compound, symmetry, system, functional, remark, result, experiment
GaAl2B2As5, R3m, -, HSE, -, calculated minimum direct energy gap 1.113 eV, -
SrCd2YTe4, Cmmm, -, r2SCAN-L, doubtful: it includes the strain energy of another functional's geometry, relative energy vs. P2/m ordering -64.24 meV atom⁻¹, -
Ta2Al, I4/mmm, -, r²SCAN, -, bulk modulus B_0 174 GPa, -
LaSeBr, Pnma, on the lattice of LaSeCl, HSE, -, calculated minimum direct energy gap 1.793 eV, -
HfClI3, P63mc, on the lattice of TiClI3, HSE06+D3, -, mean nearest-neighbour distance 2.505 Å; average Hf-site bond length (first coordination sphere) 2.287 Å, -
Ba2LaAcO4Cl2, Amm2, -, HSE, -, calculated E_gap 4.5 eV, -
Ga2Al2BAs5, R3m, -3.6% uniaxial strain along [0001], SCAN, -, calculated E_gap 0.3 eV, -
Ba2AgLiTe2F2, P-4m2, +2.25% shear strain between [001] and [100], HSE, -, calculated minimum direct energy gap 2.927 eV; median energy of optical transitions 5.828 eV; strain energy E_s 1.060 meV atom⁻¹; shear component of the stress tensor 0.598 GPa, -
inverse spinel MgFe2O4, Imma, -, SevenNet-l3i5 (machine-learned potential), -, V/N 11 Å³ per atom, MgFe2O4 (P4122): volume = 9.98 Å³/atom (diffraction)
Ta5Al, C2/m, at 9 GPa, GGA-PBEsol, -, average DOS within approximately ±0.2 eV of the Fermi level 0.779 states/eV per atom, -
TiMnFePt, Pmmm, -, r²SCAN, doubtful, net magnetic moment μ 1.2 μB per atom, -
TaSn4S10, P-3m1, -, rev-vdW-DF2, -, formation energy per atom -0.6 eV atom⁻¹, -